Calculated properties

xenotime thulium(III) phosphate by r2SCAN+D3 (remark: without LO-TO splitting) -> top optical phonon 1076 cm-1; vs expt.: highest zone-centre phonon = 1061 cm⁻¹ (295 K, micro-Raman)
monoclinic dicopper tin trisulfide by r2SCAN+D3 (remark: without LO-TO splitting) -> top optical phonon 363 cm-1
wurtzite CdSe in P63mc by HSE06+D3 (remark: without LO-TO splitting) -> top optical phonon 197 cm-1
tarapacaite (dipotassium chromate) by HSE06+D3 (remark: without LO-TO splitting) -> top optical phonon 1012 cm-1
spinel ZnCr2S4 in Fd-3m by GGA-PBEsol (remark: without LO-TO splitting) -> top optical phonon 389 cm-1
kyawthuite (BiSbO4) in C2/c by HSE06+D3 (remark: without LO-TO splitting) -> top optical phonon 812 cm-1; vs expt.: highest zone-centre phonon = 783 cm⁻¹ (powder, Raman)
1T-zirconium(IV) selenide by BEEF-vdW (remark: without LO-TO splitting) -> top optical phonon 239 cm-1
calcite-type FeBO3 in R-3c by revPBE (remark: without LO-TO splitting) -> top optical phonon 1149 cm-1
zinc-blende ZnSe in F-43m by LAK (remark: without LO-TO splitting) -> top optical phonon 199 cm-1; vs expt.: highest zone-centre phonon = 207 cm⁻¹ (zincblende, Raman scattering)
TiS3 (titanium trisulphide) in P21/m by rVV10 (remark: without LO-TO splitting) -> top optical phonon 530 cm-1; vs expt.: highest zone-centre phonon = 559 cm⁻¹ (298 K, Ag mode, Raman)
vanadium aluminium carbide MAX phase by r2SCAN-L (remark: without LO-TO splitting) -> top optical phonon 688 cm-1
rock-salt chromium(III) nitride by r2SCAN-L (remark: without LO-TO splitting) -> top optical phonon 365 cm-1; vs expt.: CrN (Fm-3m): highest zone-centre phonon = 403 cm⁻¹ (film, 300 K, far-infrared ellipsometry)
cubic boron monoarsenide in F-43m by MS2 (remark: without LO-TO splitting) -> top optical phonon 717 cm-1; vs expt.: highest zone-centre phonon = 697.7 cm⁻¹ (zinc blende, single crystal, Raman spectroscopy)
α-CsCl in Pm-3m by rev-vdW-DF2 (remark: without LO-TO splitting) -> top optical phonon 100 cm-1; vs expt.: CsCl (Pm-3m): highest zone-centre phonon = 101 cm⁻¹ (film, far-infrared transmission)
β-dimagnesium silicide by PBE0 (remark: without LO-TO splitting) -> top optical phonon 283 cm-1; vs expt.: highest zone-centre phonon = 266.9 cm⁻¹ (300 K, infrared-active TO mode)
RbFeMo2O8 (rubidium iron molybdate) in P-3m1 by GGA-PBE (remark: without LO-TO splitting) -> top optical phonon 929 cm-1
beta-silver orthomolybdate by rev-vdW-DF2 (remark: without LO-TO splitting) -> top optical phonon 829 cm-1; vs expt.: highest zone-centre phonon = 873 cm⁻¹ (powder, micro-Raman)
rock-salt potassium bromide in Fm-3m by r²SCAN (remark: without LO-TO splitting) -> top optical phonon 116 cm-1; vs expt.: KBr (Fm-3m): highest zone-centre phonon = 115 cm⁻¹ (film, far-infrared transmission)
monoclinic CuO in C2/c by HSEsol (remark: without LO-TO splitting) -> top optical phonon 698 cm-1; vs expt.: highest zone-centre phonon = 633.5 cm⁻¹ (monoclinic tenorite, powder, in situ Raman)
zinc-blende indium monophosphide in F-43m by optB86b-vdW (remark: without LO-TO splitting) -> top optical phonon 291 cm-1; vs expt.: highest zone-centre phonon = 305 cm⁻¹ (zinc blende, single crystal, 300 K, Raman scattering)
rock-salt BaO in Fm-3m by GGA-PBEsol (remark: without LO-TO splitting) -> top optical phonon 77 cm-1; vs expt.: highest zone-centre phonon = 146 cm⁻¹ (infrared TO mode)
α-molybdic oxide by vdW-DF2 (remark: without LO-TO splitting) -> top optical phonon 974 cm-1; vs expt.: highest zone-centre phonon = 996 cm⁻¹ (298 K, b_u Mo-O stretch, infrared)
Ru2Si2U in I4/mmm by RPBE (remark: without LO-TO splitting) -> top optical phonon 426 cm-1; vs expt.: highest zone-centre phonon = 434 cm⁻¹ (body-centred tetragonal, single crystal, 300 K, Raman scattering)
Bi2Mo2O9 in P21/c by HSE06+D3 (remark: D3 may have made this false; without LO-TO splitting) -> top optical phonon 962 cm-1
LiV3O8 in P21/m by PET-OMat, harmonic, on a structure that the potential relaxed and DFT didn't (remark: without LO-TO splitting) -> top optical phonon 1008 cm-1
ZnCo2O4 in Fd-3m by HSEsol (remark: without LO-TO splitting) -> top optical phonon 767 cm-1; vs expt.: ZnCo2O4 (Fd-3m): highest zone-centre phonon = 717.8 cm⁻¹ (film, resonance Raman)
NdGaO3 in Pnma by revTPSS (remark: without LO-TO splitting) -> top optical phonon 678 cm-1
sulvanite Cu3S4V by PBEsol, harmonic, on the crystal relaxed again in that (remark: without LO-TO splitting) -> top optical phonon 451 cm-1
zinc-blende ZnS in F-43m by optB86b-vdW (remark: without LO-TO splitting) -> top optical phonon 270 cm-1; vs expt.: highest zone-centre phonon = 277.5 cm⁻¹ (16 K, Raman scattering)
WTe2 in Pmn21 by BLYP (remark: it relaxed far from the starting structure; without LO-TO splitting) -> top optical phonon 220 cm-1
F6GdK3 in P21/c by vdW-DF2 (remark: without LO-TO splitting) -> top optical phonon 434 cm-1
zinc-blende InAs in F-43m by DFT-LDA (remark: without LO-TO splitting) -> top optical phonon 215 cm-1; vs expt.: highest zone-centre phonon = 221.8 cm⁻¹ (polycrystal, 295 K, micro-Raman)